Calculated properties

Compound & Space group & System & Functional & Remark & Volume [Å³ per atom] & experiment \\
\hline
hexagonal hafnium nitride & P63/mmc & - & DFT-PBE & - & 11.8 & HfN (Fm-3m): volume 11.53 Å³/atom (diffraction) \\
gamma-GaSe & R3m & -1.6% biaxial strain in the (0001) plane & SevenNet-0+D3(BJ) (machine-learned potential) & - & 24.2 & unstrained GaSe (P63/mmc): volume 24.24 Å³/atom (diffraction) \\
orthorhombic BaSrZr2O6 & Pmm2 & -1% axial strain in the [010] direction & rigid-ion Morse (force field) & doubtful & 14.5 & - \\
rhombohedral GaB3SbAs3 & R3m & ordering with Cm symmetry, 50% of pairs unlike & DFT-PBEsol & - & 16.9 & - \\
antiperovskite Sr3SnO & Pm-3m & - & PET-MAD-S 1.6 (machine-learned potential) & - & 27.4 & - \\
GeSi5N8 & I-4 & -0.8% biaxial strain in the (001) plane & DFT-PBEsol & - & 9.8 & - \\
tetragonal niobium arsenide & I41md & - & DFT (LDA) & - & 17.1 & volume 17.39 Å³/atom (diffraction) \\
hexagonal WZrSe4 & P-6m2 & - & GFN1-xTB (tight binding) & - & 21.3 & - \\
hexagonal NaBeSb & P63/mmc & -2.4% (0001) biaxial strain & DFT-PBEsol & - & 21.9 & unstrained NaBeSb (P63/mmc): volume 23.10 Å³/atom (diffraction) \\
tetragonal tungsten triselenide & P-421m & +1.6% (001) biaxial strain & GFN1-xTB (tight binding) & doubtful: it relaxed to a cell whose proportions differ from the given one's by over 8% & 33.6 & - \\
Zr2TiO6 & P-3m1 & - & DFT-PBE & - & 10.5 & - \\
trigonal MgZn4CuO6 & P3m1 & - & MACE-MPA-0 (machine-learned potential) & - & 12.3 & - \\